Computed values

WReCl7 [C2/m] by r2SCAN+U+rVV10 => magnetization M 0.00 μ_B/atom
InO4Sb [#13] by DFT (PBE) => magnetization M 0.00 μ_B/atom
NaBaIrH6 [F-43m] by r2SCAN meta-GGA => magnetization M 0.00 μ_B/atom
Al2Mg [#141] by r2SCAN meta-GGA => magnetization M 0.00 μ_B/atom
B2O6TaTl [#31] by r2SCAN meta-GGA => magnetization M 0.00 μ_B/atom
Ni3Sr [#166] by DFT (PBEsol) => magnetization M 0.00 μ_B/atom
elpasolite Br6Cs2LaLi by r2SCAN+rVV10 => magnetization M 0.00 μ_B/atom
AlCsGe3O8 [#84] by r2SCAN+rVV10 => magnetization M 0.00 μ_B/atom
AlB2Fe2 [#127] by r2SCAN meta-GGA => magnetization M 0.60 μ_B/atom; vs experiment: AlB2Fe2 (orthorhombic AlB2Fe2 type, Cmmm): saturation moment per atom 0.5 μB (powder, SQUID magnetometry)
AlBrO [#29] by r2SCAN+D4 => magnetization M 0.00 μ_B/atom
H2MnO3 [#1] by r2SCAN+U => magnetization M 0.00 μ_B/atom
Be2B2O5 [C2/c] by r2SCAN meta-GGA => magnetization M 0.00 μ_B/atom
MgO4V2 [#40] by r2SCAN+U => magnetization M 0.00 μ_B/atom
FeNbO4 [#216] by DFT (PBE) => magnetization M 0.00 μ_B/atom
CoAl2O4 [Fd-3m] by r2SCAN+U => magnetization M 0.00 μ_B/atom
BCeRh2Ru [#123] by r2SCAN meta-GGA => magnetization M 0.09 μ_B/atom